We ran DFT-r2SCAN on TiZn (P4/mmm) and found that its average volume per atom is 15 Å^3/atom.
When BaAgSF (Cmme) is calculated with DFT-HSE06, the calculated direct gap Eg^dir is 3.17 eV.
We ran DFT-r2SCAN on Tm6ReO12 (R-3) and found that its average volume per atom is 13 Å^3/atom. As measured, it has a volume of 13.15 Å³/atom (diffraction).
When AuZr5N3 (P4/mmm) is calculated with DFT-PBE, the enthalpy of formation is -1.3 eV per atom.
When strained GaIn3Sb4 with ε = −0.5% is calculated with HSE with spin-orbit coupling, exact exchange interpolated by composition, the energy of the lowest X or L valley above the Γ valley is 0.248 eV.
When U2SiAs (Cmcm) is calculated with DFT-r2SCAN, the average volume per atom is 24 Å^3/atom.
When Cs2GeCl6 (Fm-3m) is calculated with vdW-DF-cx, the theoretical density is 3.46 g/cm^3 and the E_compound − E_competing phases is -69 meV/atom. Experimentally, it has a density of 3.45 g/cm³ ((NH4)2PtCl6 type, single crystal).
We ran r²SCAN+rVV10 on the (110) surface of CsSiN2H (Immm) and found that its specific surface energy is 0.2 J/m^2.
When MgHgBi (Pnma) is calculated with DFT-r2SCAN, the calculated band gap Eg is 0.0 eV.
We ran DFT-PBE on the (100) surface plane of Th3Si (Pm-3m) and found that its specific surface energy is 1.0 J/m^2.
When CeOs2 (Fd-3m) is calculated with DFT-PBE, the magnetic moment is 0.0 μB per atom.
When Sr2PtAu (Fm-3m) is calculated with DFT-r2SCAN, the theoretical density is 9.08 g/cm^3, the E_compound − E_competing phases is 58 meV/atom, the E_coh is 3.97 eV per atom and the density of states at the Fermi energy is 0.51 per eV per atom.